CdZr2Au3 [P4/mmm] by HSE06 => formation energy -0.44 eV per atom
Fe3PtPd2 [Cmmm] by HSE06 (remark: doubtful: it relaxed to a cell whose proportions differ from the given one's by over 8%) => computed band gap 0.00 eV
Ba2InO3F [P4/nmm] by HSE06 => computed smallest direct gap 4.464 eV
AuAgCl6 [P312] by PBEsol (remark: without LO-TO splitting) => highest zone-center phonon 301 cm⁻¹
Mg4SeTe3 [R3m], -1.6% biaxial strain in the (0001) plane by G0W0+BSE => refractive index at 589 nm with excitons 2.417
CuAlSn2O6 [R3] by r2SCAN => volume 10.9 Å³ per atom
NiSi2 [Fm-3m], -1.5% biaxial strain in the (110) plane by HSE06 => volume 12.8 Å³ per atom; vs expt.: unstrained NiSi2 (Fm-3m): volume = 13.17 Å³/atom (diffraction)
Sr4PtPd [C2/m] by PBEsol => bulk modulus 19 GPa
GaAl6Sb7 [R3m] by HSE06 => computed smallest direct gap 1.376 eV, hole mass (harmonic mean over directions) 0.180 m_e
Cd2Zn2S3Te [R3m], -3% biaxial strain in the (0001) plane, other dimensions held by MACE-MPA-0 (machine-learned potential) => lowest optical phonon at the zone centre (negative if imaginary) 19.08 cm⁻¹
FeB-type ZrSi by optPBE-vdW => volume 18.0 Å³ per atom; vs expt.: volume = 17.41 Å³/atom (diffraction)
Ta3MoAu2 [Amm2] by PET-OMat-S (machine-learned potential) => formation energy -0.07 eV per atom
MgCd4Se3Te2 [R3m] by B3LYP => computed smallest direct gap 1.339 eV
SrZnAsI [R-3m] by HSE06+D3(BJ) => volume 28.2 Å³ per atom
AgSn2Sb [R3m] by r2SCAN => density 7.218 g/cm³, mean distance to the nearest neighbour 2.922 Å, lattice constant a 4.294 Å, lattice constant c 20.19 Å, mean distance from the Ag site to its 6 nearest neighbours 2.885 Å
Ba2GeO4 [I4/mmm] by LDA => volume 14.2 Å³ per atom
NiSn [P63/mmc] by HSEsol => volume 16.4 Å³ per atom; vs expt.: volume = 18.18 Å³/atom (diffraction)
TaNbCN [P-3m1], on the lattice of TaMoCN by r2SCAN => resistivity from phonons at 300 K (in the basal plane) 36.48 μΩ cm, resistivity from phonons at 300 K (along c) 104.9 μΩ cm, electron-phonon coupling constant λ 0.819, electrons' mean free path at 300 K 2.699 nm
Ir3Zn [P4/mmm] by vdW-DF-cx => volume 14.0 Å³ per atom
LaNi2B2C [I4/mmm] by HSE06 => computed band gap 0.00 eV
CdHgSTe [R3m], -2.4% biaxial strain in the (10-10) plane by Stillinger-Weber (force field) => lowest optical phonon at the zone centre (negative if imaginary) 31.97 cm⁻¹
Mg4BiSbAs2O12 [Amm2] by r2SCAN (remark: doubtful: the cell and its end members may not have kept one structure) => energy of mixing from Mg2BiAsO6 and Mg2SbAsO6 in the Cmcm structure -2.212 meV/atom
Ti2NiAu [P4mm] by r2SCAN => resistivity times mean free path, ρλ (in the basal plane) 10.79 10⁻¹⁶ Ω m², resistivity times mean free path, ρλ (along c) 21.05 10⁻¹⁶ Ω m²
L12 Ni3Fe by HSE06 => lowest optical phonon at the zone centre (negative if imaginary) 212.9 cm⁻¹
Cu2CdSiSe4 [Pmn21], +1% uniaxial strain along [100] by PET-OMat-S (machine-learned potential) => volume 23.1 Å³ per atom
K2SCl4 [I4/mmm] by PBEsol => elastic constant C33 23.63 GPa, elastic constant C44 6.47 GPa, Poisson's ratio (Hill average) 0.259, longitudinal speed of sound in a polycrystal 3.333 km/s, transverse speed of sound in a polycrystal 1.902 km/s, elastic Debye temperature 205.5 K
Mg2ZnBN3 [P63/mmc] by SevenNet-0 (machine-learned potential) => bulk modulus 106 GPa
BaMgAg [I4/mmm] by PET-MAD-S 1.6 (machine-learned potential) => volume 31.2 Å³ per atom
AuGeSiP3 [Cm], on the lattice of AgGeSiP3 by r2SCAN => mean distance to the nearest neighbour 2.290 Å, mean distance from the Au site to its 4 nearest neighbours 2.431 Å
LaTi2Zn [P4/mmm] by PBEsol => resistivity times mean free path, ρλ (along c) 24.28 10⁻¹⁶ Ω m², Poisson's ratio (Hill average) 0.320, longitudinal speed of sound in a polycrystal 4.106 km/s, transverse speed of sound in a polycrystal 2.111 km/s, elastic Debye temperature 262.6 K
GaAlPSb [P-4m2], at 6 GPa by PBEsol => lowest optical phonon at the zone centre (negative if imaginary) 46.18 cm⁻¹, mean lattice thermal conductivity at 300 K 16.42 W/(m K), lattice thermal conductivity across the c axis at 300 K 19.05 W/(m K), lattice thermal conductivity along the c axis at 300 K 11.18 W/(m K), mean lattice thermal conductivity at 300 K with a single isotope of each element 16.73 W/(m K)
Si7C [I-42m], at 7.5 GPa by r2SCAN => lattice constant a 5.076 Å, lattice constant c 10.05 Å, density 2.675 g/cm³, mean distance to the nearest neighbour 2.055 Å, shortest distance from Si to its first shell of neighbours 1.908 Å, longest distance from Si to its first shell of neighbours 2.351 Å